Compound & Space group & System & Functional & Result & experiment \\
\hline
Cu4I3Br & P-43m & - & HSE06+D3 & theoretical lowest direct bandgap 2.50 eV; D$_{calc}$ 5.83 g/cc; formation energy with respect to competing phases 7 meV/atom & - \\
KCuFe2Se4 & P2 & - & DFT (r2SCAN) & theoretical lowest direct bandgap 1.02 eV & - \\
Tl2WO4 & C2/m & - & DFT-PBE & theoretical lowest direct bandgap 3.51 eV & - \\
Li$_3$CuBe$_2$Se$_4$ & No. 121 & - & r2SCANh & theoretical lowest direct bandgap 2.79 eV; D$_{calc}$ 4.14 g/cc & - \\
Be$_2$TiSe$_4$ & No. 121 & - & HSE06+D3 & theoretical lowest direct bandgap 2.83 eV; D$_{calc}$ 4.27 g/cc; formation energy with respect to competing phases 254 meV/atom & - \\
NaInTe2 & I-42d & - & hybrid DFT (HSE06) & theoretical lowest direct bandgap 2.12 eV & - \\
Cs₂PdI₂Br₄ & Cmmm, orthorhombic & - & HSEsol & theoretical lowest direct bandgap 1.03 eV; theoretical band gap with SOC 0.89 eV; D$_{calc}$ 4.81 g/cc; formation energy with respect to competing phases 32 meV/atom & - \\
TlLaOSe & No. 166 & - & r2SCAN+rVV10 & theoretical lowest direct bandgap 2.69 eV & - \\
Au6TeS2 & P42/nnm & - & HSEsol & theoretical lowest direct bandgap 2.98 eV; theoretical band gap with SOC 2.62 eV; D$_{calc}$ 9.40 g/cc; formation energy with respect to competing phases 54 meV/atom & - \\
CuScS$_2$ & No. 156 & - & r2SCANh & theoretical lowest direct bandgap 2.46 eV; D$_{calc}$ 3.94 g/cc & smallest direct gap = 2.3 eV (optical absorption) \\
Ba$_2$IrH$_5$ & No. 129 & - & hybrid DFT (HSE06) & theoretical lowest direct bandgap 0.79 eV & - \\
LuHfO$_2$N & No. 156 & - & hybrid DFT (HSE06) & theoretical lowest direct bandgap 4.06 eV; D$_{calc}$ 10.75 g/cc & - \\
Cr$_2$ReO$_6$ & No. 136 & - & DFT (r2SCAN) & theoretical lowest direct bandgap 0.44 eV & - \\
Co3O2F4 & C2/m & - & DFT (r2SCAN) & theoretical lowest direct bandgap 0.63 eV & - \\
TlAlGeO$_4$ & No. 159 & - & hybrid DFT (HSE06) & theoretical lowest direct bandgap 5.35 eV; theoretical band gap with SOC 5.10 eV; D$_{calc}$ 5.41 g/cc; formation energy with respect to competing phases -8 meV/atom & - \\
K$_2$NaCoCl$_6$ & No. 148 & - & hybrid DFT (HSE06) & theoretical lowest direct bandgap 3.24 eV & - \\
BaCd2As2 & I4/mmm & - & hybrid DFT (HSE06) & theoretical lowest direct bandgap 0.71 eV & BaCd2As2 (CaAl2Si2-type trigonal, P-3m1): band gap = 0.4 eV (ceramic, four-probe electrical resistivity versus temperature) \\
HgMoO$_4$ & No. 15 & - & hybrid DFT (HSE06) & theoretical lowest direct bandgap 3.74 eV & - \\
KInW$_2$O$_8$ & No. 148 & - & hybrid DFT (HSE06) & theoretical lowest direct bandgap 6.04 eV & - \\
RbCdSb & No. 187 & - & HSEsol & theoretical lowest direct bandgap 0.73 eV; D$_{calc}$ 4.83 g/cc; formation energy with respect to competing phases 26 meV/atom & - \\
CsHSe & R3m & - & hybrid DFT (HSE06) & theoretical lowest direct bandgap 3.71 eV & - \\
Ba$_4$Ac$_2$GeTe$_5$ & No. 164 & - & hybrid DFT (HSE06) & theoretical lowest direct bandgap 0.68 eV & - \\
AgGaGeSe$_4$ & No. 82 & - & hybrid DFT (HSE06) & theoretical lowest direct bandgap 2.22 eV & Ag0.5Ga0.5Ge0.5Se2 (alloy, I-42d): band gap = 2.01 eV (UV-Vis diffuse reflectance) \\
LiScBr$_4$ & No. 10 & - & r2SCAN+rVV10 & theoretical lowest direct bandgap 2.72 eV & - \\
U$_5$O$_{13}$ & No. 47 & - & r2SCAN+U & theoretical lowest direct bandgap 1.56 eV & - \\
MgNiO2 & P4/mmm & - & hybrid DFT (HSE06) & theoretical lowest direct bandgap 5.04 eV; D$_{calc}$ 5.22 g/cc & - \\
LiMnCl$_3$ & No. 182 & - & r2SCAN+U & theoretical lowest direct bandgap 4.73 eV & - \\
NaB3CN2 & Pm & no spin & DFT (r2SCAN) & theoretical lowest direct bandgap 2.37 eV & - \\
Ba$_4$Nb$_2$WO$_{12}$ & No. 160 & - & hybrid DFT (HSE06) & theoretical lowest direct bandgap 4.18 eV & - \\
Tl2SnS3 & P21/m & - & hybrid DFT (HSE06) & theoretical lowest direct bandgap 1.34 eV & Tl2SnS3 (monoclinic, C2/m): band gap = 1.44 eV \\
HfIBr2 & Pm & - & HSEsol & theoretical lowest direct bandgap 0.92 eV; D$_{calc}$ 5.44 g/cc; formation energy with respect to competing phases 2 meV/atom & - \\
Ba$_2$CoSbO$_6$ & No. 187 & - & r2SCAN+U & theoretical lowest direct bandgap 2.32 eV & - \\